First-principles data

Y2Pt2BiSb (yttrium platinum bismuth antimonide) [R3m]
functional: DFT-PBE
remark: doubtful
elastic constant C44: 42.27 GPa
Poisson's ratio (Hill average): 0.301
longitudinal speed of sound in a polycrystal: 3.867 km/s
transverse speed of sound in a polycrystal: 2.063 km/s
elastic Debye temperature: 235.2 K

Sc3In2N5 (scandium indium nitride) [R-3m]
functional: SevenNet-0 (machine-learned potential)
elastic constant C44: 70.95 GPa

wurtzite AlN [P63mc]
functional: r2SCAN+D3(BJ)
elastic constant C44: 123.9 GPa
Poisson's ratio (Hill average): 0.243
longitudinal speed of sound in a polycrystal: 10.89 km/s
transverse speed of sound in a polycrystal: 6.350 km/s
elastic Debye temperature: 963.6 K
expt.: C44 = 124.6 GPa (single crystal, 300 K), Poisson's ratio = 0.25 (ceramic, hot-pressed), longitudinal speed of sound = 10570 m/s, transverse speed of sound = 6333 m/s, or 6.333 km/s (wurtzite), Debye temperature = 962 K (wurtzite, for T < 300 K)

O4 Si1 Sn1 [I41md]
functional: DFT-PBEsol
remark: doubtful
elastic constant C44: 96.51 GPa

Cd4 Hg3 Mg1 S4 Se4 [P3m1]
functional: PET-OMat-S (machine-learned potential)
elastic constant C44: 13.93 GPa
highest zone-centre vibration of the computed cell: 320.4 cm⁻¹
energy of mixing from CdMgSSe and CdHgSSe in the P3m1 structure: 1.771 meV/atom

Zn2PBr [R3m]
functional: PET-OMat-S+D3(BJ) (machine-learned potential)
elastic constant C44: 5.15 GPa

Al3AsSb2 [P3m1]
functional: MACE-MPA-0 (machine-learned potential)
elastic constant C44: 23.37 GPa

BiRuO3 [R3c]
functional: SevenNet-0 (machine-learned potential)
remark: doubtful: it relaxed to a cell whose proportions differ from the given one's by over 8%
elastic constant C44: 35.06 GPa
Poisson's ratio (Hill average): 0.393
longitudinal speed of sound in a polycrystal: 4.075 km/s
transverse speed of sound in a polycrystal: 1.709 km/s
elastic Debye temperature: 244.3 K

Pb6 Se1 Te5 [P-3m1]
functional: MACE-MPA-0 (machine-learned potential)
elastic constant C44: 30.59 GPa
Poisson's ratio (Hill average): 0.275
longitudinal speed of sound in a polycrystal: 2.916 km/s
transverse speed of sound in a polycrystal: 1.624 km/s
elastic Debye temperature: 165.4 K

Co2Cu3 [R-3m]
functional: MACE-MPA-0 (machine-learned potential)
elastic constant C44: 57.18 GPa
Poisson's ratio (Hill average): 0.306

MgGeN2 (magnesium germanium nitride) [P3m1]
functional: DFT-PBEsol
elastic constant C44: 53.71 GPa

intermetallic Fe4MnCo2Pt [P4/mmm]
functional: PET-OMat-S (machine-learned potential)
elastic constant C44: 113.5 GPa
highest zone-centre vibration of the computed cell: 294.2 cm⁻¹
energy of mixing from Fe4Co3Pt and Fe4Mn3Pt in the P4/mmm structure: 10.19 meV/atom